{"formula": "monoclinic fergusonite LuNbO₄", "case": "-2% uniaxial strain parallel to [010]", "xc": "HSE12s+SOC", "cell volume per atom [Å³ per atom]": 11.6}
{"formula": "magnesium nickel oxide (Mg₂NiO₃)", "sg": "No. 164", "xc": "SevenNet-l3i5 (machine-learned potential)", "elastic constant C44 [GPa]": 94.85, "Poisson's ratio (Voigt–Reuss–Hill average)": 0.249, "polycrystalline longitudinal sound velocity [km s⁻¹]": 8.039, "polycrystalline transverse sound velocity [km s⁻¹]": 4.648, "elastic-constant Debye temperature T_D [K]": 726.1}
{"formula": "intermetallic MnNiZn₄Cd₂", "sg": "No. 123", "xc": "r2SCAN", "theoretical VBM–CBM gap [eV]": 0.00}
{"formula": "molybdenum sulfide (MoS₂)", "sg": "No. 12", "xc": "rVV10", "incompressibility [GPa]": 58, "experiment": "MoS2 (P63/mmc): bulk modulus = 53.4 GPa (powder, energy-dispersive synchrotron XRD in a diamond anvil cell)"}
{"formula": "NbPt₄Se₈Te₂", "sg": "No. 156", "case": "(0001) biaxial strain, ε = +0.8%", "xc": "r²SCAN+D3(BJ)", "ε_⊥ (normal to the (0001) plane) [%]": -1.518}
{"formula": "ScAsO3", "sg": "R3m", "xc": "HSE06+BSE", "binding energy of the lowest Q = 0 exciton [eV]": 0.952, "energy of the lowest optically active exciton [eV]": 5.008, "index of refraction at 589 nm (excitons included)": 2.124}
{"formula": "tetragonal InTe", "sg": "I4/mcm", "case": "+0.8% uniaxial strain along [001]", "xc": "PBEsol", "R at 589 nm [%]": 53.74, "refractive index at a wavelength of 589 nm": 5.253, "optical extinction coefficient at a wavelength of 589 nm": 2.516, "refractive index at a wavelength of 193 nm": 0.872, "optical extinction coefficient at a wavelength of 193 nm": 2.101}
{"formula": "C₄H₁₀N₄Se₂", "sg": "No. 14", "xc": "r²SCAN+D3(BJ)-ATM", "enthalpy of formation [eV/atom]": -0.13}
{"formula": "C₆H₆Se₄", "sg": "No. 4", "xc": "RS-DDH", "theoretical VBM–CBM gap [eV]": 2.25}
{"formula": "manganese copper antimonide (Mn₂Cu₉Sb)", "sg": "No. 123", "case": "at p = 1.5 GPa", "xc": "OFR2", "total magnetic moment per atom [μ_B/atom]": 0.71}
{"formula": "C₅H₁₂Cl₂N₄OZn", "sg": "No. 2", "xc": "LDA", "hole conductivity effective mass (directional harmonic mean) [m_0]": 3.575}
{"formula": "potassium thallium zinc phosphide (KTlZn₂P₂)", "sg": "No. 164", "xc": "PBEsol", "average electron effective mass [m_0]": 0.32}
{"formula": "titanium telluride (TiTe₃)", "sg": "No. 123", "case": "(110) biaxial strain, ε = -1%", "xc": "PBEsol", "theoretical VBM–CBM gap [eV]": 0.00}
{"formula": "CuAg₃Hg₂Si₂S₈", "sg": "No. 1", "case": "at p = 1 GPa", "xc": "PET-MAD-S 1.6 (machine-learned potential)", "cell volume per atom [Å³ per atom]": 21.2}
{"formula": "Al4V3C6", "sg": "R-3m", "xc": "r2SCAN", "density [g/cm³]": 4.175, "mean distance to the closest neighbouring atom [Å]": 1.997, "cell parameter a [Å]": 3.171, "length of lattice vector c [Å]": 45.61, "average nearest-neighbor distance at the 6-coordinate V site [Å]": 2.168}
{"formula": "intermetallic Sc₂MnRh₃", "sg": "No. 65", "xc": "PET-OMat-S (machine-learned potential)", "cell volume per atom [Å³ per atom]": 15.9}
{"formula": "cesium magnesium tin phosphide (Cs₂MgSnP₂)", "sg": "No. 115", "xc": "PET-OMat-S (machine-learned potential)", "remark": "without LO-TO splitting", "top zone-centre optical mode [cm^-1]": 245}
{"formula": "intermetallic CrAl", "sg": "No. 227", "case": "(110)-plane biaxial strain: +3%, cell clamped out of plane", "xc": "evGW0@r²SCAN", "theoretical E_g (direct) [eV]": 0.988}
{"formula": "tantalum carbide (TaC₂)", "sg": "No. 191", "case": "cell parameters taken from TaB₂", "xc": "r2SCAN", "electronic DOS in a window of about ±0.2 eV centered on the Fermi energy [states/eV per atom]": 0.454, "Fermi velocity averaged over the Fermi surface [10⁵ m/s]": 8.370}
{"formula": "La3Ni2N6", "sg": "I4/mmm", "case": "on the lattice of La3Ni2O6", "xc": "PBEsol", "electronic DOS in a window of about ±0.4 eV centered on the Fermi energy [states/eV per atom]": 0.977}
{"formula": "iron silicide (Fe₅Si₇)", "sg": "No. 107", "case": "(001) biaxial strain, ε = -2%", "xc": "PBEsol", "remark": "doubtful", "elastic strain energy [meV per atom]": 9.205}
{"formula": "intermetallic TiFe₂In", "sg": "No. 123", "case": "magnetic ordering: 90° spiral", "xc": "PBEsol", "total magnetic moment per atom [μ_B/atom]": 0.00}
{"formula": "Sr2LuBiO6", "sg": "C2/m", "xc": "HSE06", "cell volume per atom [Å³ per atom]": 14.6}
{"formula": "Ga2B2N3As", "sg": "P3m1", "xc": "r2SCAN", "electronic DOS in a window of about ±0.2 eV centered on the Fermi energy [states/eV per atom]": 0.219}
{"formula": "wurtzite BP", "case": "under +4.5% shear between [1-100] and [11-20]", "xc": "PBEsol", "average electron effective mass [m_0]": 0.32, "experiment": "unstrained BP (zincblende, F-43m): electron mass = 0.67 m_e (300 K)"}
{"formula": "intermetallic Mg₃Pd₄Ga₂", "sg": "No. 164", "case": "(0001) biaxial strain, ε = +1.2%", "xc": "r2SCAN", "ε_⊥ (normal to the (0001) plane) [%]": -0.890}
{"formula": "ordered In₀.₈Ga₀.₂P", "sg": "No. 82", "xc": "r2SCAN", "enthalpy of formation [eV/atom]": -0.39}
{"formula": "CaCu₄SbAs", "sg": "No. 65", "case": "at p = 12 GPa", "xc": "PBEsol", "electronic DOS in a window of about ±0.4 eV centered on the Fermi energy [states/eV per atom]": 0.228}
{"formula": "wadsleyite (Mg₂SiO₄)", "case": "(001) biaxial strain, ε = +1.2%", "xc": "r2SCAN", "elastic strain energy [meV per atom]": 3.011, "half-trace of the in-plane stress tensor (compression negative) [GPa]": 4.269}
{"formula": "intermetallic PdAu₃Sn₆", "sg": "No. 156", "xc": "MACE-MPA-0 (machine-learned potential)", "enthalpy of formation [eV/atom]": -0.23}
{"formula": "FeWO₄Cl", "sg": "No. 59", "case": "magnetic ordering: 90° spiral", "xc": "HSE06", "total magnetic moment per atom [μ_B/atom]": 0.00}
{"formula": "intermetallic RhCu₅", "sg": "No. 65", "xc": "r2SCAN", "electronic DOS in a window of about ±0.2 eV centered on the Fermi energy [states/eV per atom]": 0.460, "modulus of rigidity (Hill average) [GPa]": 52.89, "Young's modulus (Voigt–Reuss–Hill average) [GPa]": 144.4, "Poisson's ratio (Voigt–Reuss–Hill average)": 0.365, "polycrystalline longitudinal sound velocity [km s⁻¹]": 5.048, "polycrystalline transverse sound velocity [km s⁻¹]": 2.326}